compound & symmetry & method & result & measured \\
\hline
MoSi2-type Hf$_2$Cu & I4/mmm & r²SCAN & average volume per atom 18.5 Å³ per atom & volume 18.64 Å³/atom (diffraction) \\
Ca3Zn2O5 & R-3m & rigid-ion Morse (force field) & bulk modulus B 135 GPa & - \\